First-principles data

compound	space group	case	functional	remark	result	lab value
In2GaAlSb4	Cm	-	PBEsol	-	average distance from the Sb site to its 4 nearest neighbors 2.740 angstrom	-
Cu$_{7}$InO$_{4}$	No. 12	-	MACE-MPA-0 (machine-learned potential)	-	mean atomic volume 14 Å³ per atom	-
Ge2Sc2O5	P-3m1	-	r2SCAN+rVV10	-	computed direct gap E$_{g}$,dir 1.085 eV	-
LuGe$_{2}$TaO$_{6}$	No. 225	-	LDA	-	mass density 7.528 g/cc; average nearest-neighbour interatomic distance 2.145 angstrom; cell parameter a 8.077 angstrom; average distance from the Lu site to its 6 nearest neighbors 2.089 angstrom	-
MoPtTe$_{4}$	No. 10	-	rSCAN	doubtful: it includes the strain energy of another functional's geometry	ΔE$_{f}$ -0.2 eV/atom	-
GaInP$_{2}$	No. 156	+3.6% shear, axes [1$\bar{1}$00] and [11$\bar{2}$0]	GW (G₀W₀@PBEsol)	-	computed direct gap E$_{g}$,dir 1.224 eV	unstrained GaInP2 (alloy, F-43m): band gap 1.9 eV (295 K)
Al$_{3}$CuCo$_{2}$W$_{2}$	No. 47	(100) biaxial strain, ε$_{∥}$ = +1.5%, ε$_{⊥}$ = 0	r2SCAN+rVV10	-	mean density of states in a window of roughly ±0.2 eV centred on E$_{F}$ 0.796 states/eV per atom	-
SnMgAu$_{2}$Y$_{2}$	No. 156	-	PBEsol	doubtful: it includes the strain energy of another functional's geometry	ΔE$_{f}$ -0.7 eV/atom	-
MgSnCd$_{2}$O$_{4}$	No. 99	pressurized to 10 GPa	HSE03	-	computed bandgap energy 1.3 eV	-
BaNa$_{2}$NBr	No. 123	lattice parameters set to Na$_{2}$BaNI values	PBEsol	-	elastic modulus C$_{33}$ 73.58 GPa; elastic modulus C$_{44}$ 16.79 GPa	-
SnTiPb$_{2}$O$_{6}$	No. 25	lattice parameters set to Pb$_{2}$ZrSnO$_{6}$ values	PBE	-	harmonic average of the effective mass of holes over crystal directions 0.790 m0	-
rutile WO$_{2}$	No. 136	-	vdW-DF-cx	-	mean atomic volume 11 Å³ per atom	WO2 (P21/c): volume 11.09 Å³/atom (diffraction)
PdAu	R-3m	+0.75% biaxial strain in the (0001) plane	PBEsol	-	cell parameter a 2.839 angstrom; unit-cell parameter c 13.62 angstrom; mass density 15.90 g/cc; average nearest-neighbour interatomic distance 2.800 angstrom; minimum first-shell distance around Au 2.800 angstrom; d$_{max}$ from Au to its first coordination shell 2.839 angstrom	-
TaSi$_{5}$C$_{6}$	No. 156	-	GFN1-xTB (tight binding)	-	mean density of states in a window of roughly ±0.4 eV centred on E$_{F}$ 0.213 states/eV per atom	-
AuIn4	Ccce	-	TPSS	-	mean density of states in a window of roughly ±0.2 eV centred on E$_{F}$ 0.391 states/eV per atom	-
calcite-type FeCO$_{3}$	-	(11$\bar{2}$0) in-plane biaxial strain of -2%	PBEsol	-	(11$\bar{2}$0) out-of-plane strain 1.977 %	-
WSSe	P-3m1	-	PET-MAD-S 1.6+D3(BJ) (machine-learned potential)	-	mean atomic volume 19 Å³ per atom	-
Nb5S8	-	sheet, +3.2% biaxial strain in its plane	WC	-	computed bandgap energy 0.0 eV	-
MnLi$_{2}$F$_{6}$	No. 163	ε_[0001] = +3%, uniaxial	PBE	-	⟨ε$_{⊥}$⟩ -0.451 %	-
NiPt$_{2}$Fe$_{3}$	No. 123	-	WC	not the ground state	mean density of states in a window of roughly ±0.2 eV centred on E$_{F}$ 1.004 states/eV per atom; spin polarisation of the electronic states near the Fermi level -67.18 %; maximum local spin moment 2.895 Bohr magnetons	-
Fe$_{12}$Li$_{2}$P$_{7}$	No. 174	-	PBE	-	cell parameter a 8.870 angstrom; unit-cell parameter c 3.547 angstrom	-
ZrSi$_{2}$O$_{6}$	No. 5	ε_[100] = +2%, uniaxial	PBE	-	harmonic average of the effective mass of holes over crystal directions 2.914 m0; strain energy 1.388 meV/atom; σ (uniaxial, tension positive) 1.507 GPa	-
TiSiO$_{4}$	No. 3	-	PBE	doubtful: it includes the strain energy of another functional's geometry	ΔE$_{f}$ -2.9 eV/atom	-
YGa2AlN4	Pm	-	LDA	-	ΔE$_{f}$ -1.2 eV/atom	-